Simulation summary

[r2SCAN] hexagonal F2 I1 K1 (P63/mmc), +1.5% biaxial strain parallel to (10-10): mean atomic volume = 26.2 Å^3/atom
[PBEsol] cubic calcium gallium oxide (Ca3GaO) (Pm-3m): N(E) within ~0.4 eV of EF = 0.574 states/eV per atom
[LDA] tetragonal Br2 Cl2 Cs2 Zn1 (I4/mmm): bulk modulus K = 25 GPa
[optB88-vdW] tetragonal B1 Hg2 Li1 Se4 (I-4), +3% biaxial strain parallel to (001), zero out-of-plane strain: E_strain = 12.84 meV per atom, average in-plane stress (σxx + σyy)/2 (tensile > 0) = 2.652 GPa
[HSE06] orthorhombic ordered Mg0.75Zn0.25O (Cmmm): computed bandgap energy = 5.28 eV
[DD-RSH-CAM] trigonal Cd5 Hg1 S1 Te5 (P3m1): computed direct band gap = 1.050 eV
[PBEsol] tetragonal B1 In1 N2 (P-4m2), ε_[001] = +3%, uniaxial: computed direct band gap = 0.550 eV
[MACE-MPA-0 (machine-learned potential)] tetragonal cesium indium telluride (CsInTe2) (I-4m2): mean atomic volume = 41.8 Å^3/atom; vs measured: CsInTe2 (C2/c): volume = 42.56 Å³/atom (293 K, diffraction)
[HSE06] orthorhombic lanthanum zinc silicide (LaZnSi) (Pmmm): N(E) within ~0.2 eV of EF = 0.525 states/eV per atom
[PET-OMAD-S (machine-learned potential)] cubic intermetallic MgLuScIn (F-43m): formation energy from the elements = -0.29 eV/atom
[PET-MAD-S 1.6 (machine-learned potential)] cubic barium gallium niobium oxide (Ba2GaNbO6) (Fm-3m): Hill shear modulus = 95.90 GPa, E_VRH = 239.8 GPa, elastic stiffness coefficient c11 = 255.8 GPa, elastic stiffness coefficient c12 = 112.5 GPa, elastic stiffness coefficient c44 = 116.6 GPa, ν_VRH = 0.251
[MACE-MPA-0 (machine-learned potential)] Pt2GeSi (Fm-3m): elastic stiffness coefficient c11 = 146.0 GPa, elastic stiffness coefficient c12 = 167.0 GPa, elastic stiffness coefficient c44 = -46.06 GPa
[HSE06@PBE] fluorite-type strontium chloride: computed bandgap energy = 6.69 eV; vs measured: band gap = 7.5 eV
[evGW0@r2SCAN] tetragonal lithium calcium nitride (LiCaN) (P42/mmc): computed direct band gap = 2.461 eV
[TASK] tetragonal zirconium diselenide (ZrSe2) (I-42d): computed bandgap energy = 2.46 eV; vs measured: ZrSe2 (P-3m1): band gap = 1.2 eV
[PBEsol] orthorhombic ordered LaBr2I0.5Cl0.5 (Amm2), under an applied pressure of 4 GPa: computed direct band gap = 2.228 eV
[HSE06] CdSe (Fm-3m), at 0.5 GPa (remark: doubtful): computed bandgap energy = 0.38 eV; vs measured: CdSe (phase not stated): band gap = 1.7 eV (n-type electrode)
[r2SCAN] cubic barium titanium tin oxide (Ba2TiSnO6) (Fm-3m), under an applied pressure of 1.5 GPa (remark: without LO-TO splitting): ω_max(Γ) = 768 cm^-1
[HSE06] monoclinic Br3 Ca1 P1 Zn2 (Pm): computed direct band gap = 2.883 eV
[r2SCAN] tetragonal gold gallium tin sulfide (AuGaSnS4) (I-4), constrained to the AgGaSnS4 lattice: computed bandgap energy = 1.15 eV
[PBEsol] tetragonal intermetallic MoFe3 (I4/mmm) (remark: doubtful): lowest optical phonon frequency at Γ (imaginary shown as negative) = 183.4 cm^-1
[MACE-MPA-0 (machine-learned potential)] rhombohedral Cd6 Mg1 Se5 Te2 (R3m): bulk modulus K = 38 GPa
[PBEsol] tetragonal ordered ZrCuGe0.5Si0.5As (P-4m2): mean atomic volume = 15.9 Å^3/atom
[HSE06] orthorhombic intermetallic TiPtAu2 (Cmcm): computed bandgap energy = 0.00 eV